GeMgO3 ilmenite by r2SCAN+rVV10 -> calculated band gap E_g 4.88 eV [lab value: GeMgO3 (Pbca): optical gap = 5.68 eV (polycrystal, 295 K, diffuse reflectance)]
Hf5CN4 (space group R-3m) by hybrid DFT (HSE06) -> calculated band gap E_g 0.00 eV
Ag2SiO3 (space group P212121) by DD-r2SCANH with spin-orbit coupling -> calculated band gap E_g 2.85 eV
Hf3O8Sn (space group P1, triclinic) by hybrid DFT (HSE06) -> calculated band gap E_g 5.34 eV
tetragonal ClLaO (space group P4/nmm, tetragonal) by hybrid DFT (HSE06) -> calculated band gap E_g 5.76 eV
GaAl3N4 (space group Pm) by DD-r2SCANH with spin-orbit coupling -> calculated band gap E_g 5.82 eV [lab value: Al0.75Ga0.25N (alloy, wurtzite, P63mc): band gap = 5.25 eV (film, 300 K, deep-UV photoluminescence)]
Ba2GaN (space group Pnma, orthorhombic) by hybrid DFT (HSE06) -> calculated band gap E_g 0.00 eV
Li2CaGeO4 (space group I-42m) by hybrid DFT (HSE06) -> calculated band gap E_g 6.17 eV
Ag2CdSiTe2Se2 (space group C2) by hybrid DFT (HSE06) -> calculated band gap E_g 1.32 eV
CsPrS2 (space group R-3m) by hybrid DFT (HSE06) (remark: 4f levels left out) -> calculated band gap E_g 3.04 eV
SnSbTe3 (space group R-3) by hybrid DFT (HSE06) -> calculated band gap E_g 0.29 eV
Pt3Sc2Sr (space group Pnma, orthorhombic) by DFT (r2SCAN) -> calculated band gap E_g 0.00 eV
In5KS8 (space group C2/m, monoclinic) by DD-RSH-CAM with spin-orbit coupling -> calculated band gap E_g 2.73 eV
AgBO4Zn2 (space group I-42m, tetragonal) by r2SCANh -> calculated band gap E_g 1.84 eV
Zn7In8Al8SnO32 (space group Fmm2) by r2SCANh -> calculated band gap E_g 1.70 eV
orthorhombic Ca2Si (space group Pnma, orthorhombic) by hybrid DFT (HSE06) -> calculated band gap E_g 0.71 eV [lab value: band gap = 0.9 eV (298 K)]
CsDyS2 (space group P63/mmc, hexagonal) by hybrid DFT (HSE06) (remark: 4f levels left out) -> calculated band gap E_g 3.07 eV
MnGa2O4 (space group Fd-3m) by r2SCAN+rVV10 -> calculated band gap E_g 1.74 eV
CuInMg2S4 (space group I-42m, tetragonal) by hybrid DFT (HSE06) -> calculated band gap E_g 2.41 eV
In5Lu6O18Sb (space group Cm, monoclinic) by r2SCANh -> calculated band gap E_g 2.06 eV
Ba2N8Si5 (space group Pmn21, orthorhombic) by hybrid DFT (HSE06) -> calculated band gap E_g 4.13 eV [lab value: optical gap = 4.0 eV (approximate, reflection spectra)]
Ga3MnNi4 (space group P4/mmm, tetragonal) by DFT (r2SCAN) -> calculated band gap E_g 0.00 eV
Co8CuHf3 (space group Cmcm, orthorhombic) by DFT (r2SCAN) -> calculated band gap E_g 0.00 eV
AlSSi (space group R-3m, rhombohedral) by r2SCAN+D4 -> calculated band gap E_g 1.14 eV
S31Si16Te (space group C2, monoclinic) by B3LYP -> calculated band gap E_g 3.94 eV
AlGe3La2 (space group Imm2, orthorhombic) by DFT (r2SCAN) -> calculated band gap E_g 0.00 eV
M'-type GdO4Ta by hybrid DFT (HSE06) -> calculated band gap E_g 5.66 eV
LiZnP (space group F-43m) by hybrid DFT (HSE06) -> calculated band gap E_g 1.91 eV [lab value: band gap = 2.04 eV (optical measurement at room temperature)]
C8MgNb15 (space group Cm, monoclinic), no spin by DFT (r2SCAN) -> calculated band gap E_g 0.00 eV
I2K2ORb2 (space group I4/mmm, tetragonal) by hybrid DFT (HSE06) -> calculated band gap E_g 2.44 eV
In8Ir(PF6)7F6 (space group P-1) by hybrid DFT (HSE06) -> calculated band gap E_g 0.69 eV
stannite CuInS4Zn2 (space group I-42m, tetragonal) by DFT (r2SCAN) -> calculated band gap E_g 1.20 eV